1. HgGa4As4S (space group R3m): HSE06 hybrid DFT volume 23.4 Å³/atom
2. AgZn2GaSe4 (space group I-42m): HSE06 hybrid DFT heat of formation -0.72 eV/atom
3. V5Au (space group P-3c1): r2SCAN meta-GGA volume 14.0 Å³/atom
4. Zr2InN (space group P63/mmc), (0001) surface: the study of adsorption in HSE06+D4 (starting from r2SCAN's structures) adsorption energy ΔE_H calculated with HSE06+D4 -1.71 eV
5. SrLaCu4 (space group Pmmm): r2SCAN meta-GGA volume 21.3 Å³/atom
6. (152) V5C2 surface (space group C2/m): r2SCAN meta-GGA surface energy γ 3.07 J m⁻²
7. NaMg6GaO8 (space group P4/mmm): r2SCAN meta-GGA G-modulus 120 GPa, tensile modulus 288 GPa
8. rhombohedral barium titanate: r2SCAN for the defects, against the other code's G0W0 band edges p-type Fermi-level pinning energy relative to the G₀W₀ valence band maximum 1.14 eV, depth of the n-type pinning level below the G₀W₀ quasiparticle CBM -0.38 eV
9. leiteite (zinc metaarsenite): r2SCAN+D4 volume 14.2 Å³/atom [lab value: volume 14.33 Å³/atom (diffraction)]
10. MgMo2O7 (magnesium dimolybdate) (space group P2_1/c): r2SCAN+U G-modulus 18 GPa, tensile modulus 45 GPa
11. InNb6Te8 (space group R-3): r2SCAN meta-GGA crystallographic density D_x 6.88 g/cm3, energy relative to the most stable decomposition products 94 meV/atom, cohesive energy 4.37 eV/atom, density of states at the Fermi level 0.45 per eV per atom
12. (11-20) Ba12SrAu7 surface (space group R-3): the study of adsorption in HSE06+D4 (starting from r2SCAN's structures) adsorption energy ΔE_H calculated with HSE06+D4 -0.48 eV, energy of adsorption of CO from the D4-corrected HSE06 hybrid functional -1.07 eV, HSE06-D4 adsorption energy of H relative to that of CO 0.59 eV
13. CaGeO3 (space group Cmcm), atoms: as cut: G0W0 from r2SCAN computed fundamental band gap from G₀W₀ 5.34 eV
14. SrZnAsF (space group P4/nmm): HSE06 hybrid DFT (remark: or more) m_h* in the heaviest direction (HSE06) 50 m_0
15. Sc3TlB (space group Pm-3m): DFT (PBEsol) volume 19.9 Å³/atom [lab value: volume 18.47 Å³/atom (diffraction)]
16. (121) ordered Mg0.5Cd0.5GeP2 surface (space group I-4): r2SCAN+rVV10 surface energy γ 0.99 J m⁻²